With DFT (PBEsol), we obtain for a neutral $\mathrm{V_{Sb}}$ center in A15 Nb$_3$Sb (32-atom host supercell) a density of electronic states g(E) within roughly 0.4 eV on either side of the Fermi level of 0.963 states/eV per atom.

With DFT (PBE), we obtain for SrMn$_2$As$_2$ in P-3m1 (at a (0001) biaxial strain of -1.6%, indices referred to the ordered structure's axes) a density of electronic states g(E) within roughly 0.4 eV on either side of the Fermi level of 0.324 states/eV per atom and a largest single-site spin moment (m$_{max}$) of 3.513 Bohr magnetons. In experiments on unstrained SrMn2As2 (trigonal CaAl2Si2-type, P-3m1), the ordered moment is 3.6 μB (for Mn, neutron diffraction).

With r2SCAN meta-GGA, we obtain for a $\mathrm{As_{Se}}$ center (next to 3 Hf) in a sheet of Hf$_3$VSe$_8$ (12.5% As-doped) a density of electronic states g(E) within roughly 0.4 eV on either side of the Fermi level of 0.363 states/eV per atom, a spin polarization near E$_F$ of 37.77 %, a total spin magnetic moment of the cell of 1.01 Bohr magnetons and a largest single-site spin moment (m$_{max}$) of 1.349 Bohr magnetons.

Calculations on TiNb4CN4 in C2/m with DFT (PBEsol) yield a density of electronic states g(E) within roughly 0.4 eV on either side of the Fermi level of 0.420 states/eV per atom.

With DFT (PBEsol), we obtain for BaTaO$_3$ in Pm-3m a density of electronic states g(E) within roughly 0.4 eV on either side of the Fermi level of 0.229 states/eV per atom.

With DFT (PBEsol), we obtain for Pt substituting for Ni in NiAl in R-3m (under +1.6% of biaxial strain in the (0001) plane ({111} on the underlying cubic axes), 1 in 16) a density of electronic states g(E) within roughly 0.4 eV on either side of the Fermi level of 0.488 states/eV per atom.

Calculations on a neutral Al-on-Sb antisite in InAlNSb in P3m1 (36-atom cell) with DFT (PBEsol) yield a density of electronic states g(E) within roughly 0.4 eV on either side of the Fermi level of 0.236 states/eV per atom.

Calculations on Zr2TaNbN4 in Pmm2 with DFT-LDA yield a density of electronic states g(E) within roughly 0.4 eV on either side of the Fermi level of 0.348 states/eV per atom.